Calculated properties

MACE-MPA-0 (machine-learned potential) predicts that Co6NiRuSi16 (Fm-3m, cubic) has a heat of formation of -0.4 eV atom⁻¹.

PBEsol gives TiVGeSi3 (C222, orthorhombic) a heat of formation of -0.5 eV atom⁻¹.

PBEsol predicts that AlBN2 (P3m1) has a heat of formation of -1.1 eV atom⁻¹.

PBEsol predicts that TiSn2Si3O12 (P2, monoclinic) has a heat of formation of -2.4 eV atom⁻¹.

SevenNet-0 (machine-learned potential) gives ScHgGaO4 (R3m, rhombohedral) a heat of formation of -2.0 eV atom⁻¹.

MACE-MPA-0 (machine-learned potential) gives silver antimonate (R-3c, rhombohedral) a heat of formation of -1.0 eV atom⁻¹.

SevenNet-l3i5 (machine-learned potential) predicts that wurtzite zinc(II) oxide (P6_3mc, hexagonal) has a heat of formation of -1.4 eV atom⁻¹. Measurements on ZnO (P63mc) find a formation enthalpy of -83.17 kcal/mol (powder, 298 K, inactive, BET 0.5 m2/g).

r2SCAN+SOC predicts that MgGeSi2N4 (I-4, tetragonal) has a heat of formation of -0.7 eV atom⁻¹.

WC predicts that BaAl2Si2 (Pnma, orthorhombic) (remark: doubtful: it includes the strain energy of another functional's geometry) has a heat of formation of -0.4 eV atom⁻¹.

PBEsol predicts that ZrTiN2 (R-3m, rhombohedral) has a heat of formation of -1.9 eV atom⁻¹.

SevenNet-0 (machine-learned potential) gives In16Se11S (Pm) (remark: doubtful: it relaxed to a cell whose proportions differ from the given one's by over 8%) a heat of formation of -0.4 eV atom⁻¹.

PET-OMat-S (machine-learned potential) gives Ta2NbN3 (P-6, hexagonal) a heat of formation of -1.1 eV atom⁻¹.

PBE predicts that In2GaAlAs4 (Cm) has a heat of formation of -0.3 eV atom⁻¹.

WC predicts that MgZn3O4 (Pm, monoclinic) has a heat of formation of -1.8 eV atom⁻¹.

PBE gives SnSi5C2 (Cm, monoclinic) a heat of formation of 0.3 eV atom⁻¹.

LDA gives orthorhombic PtSi (Pnma) (remark: doubtful: it includes the strain energy of another functional's geometry) a heat of formation of -0.7 eV atom⁻¹. When PtSi (Pnma) is measured, the formation enthalpy is -120 kJ/mol, or -0.62 eV/atom (298.15 K).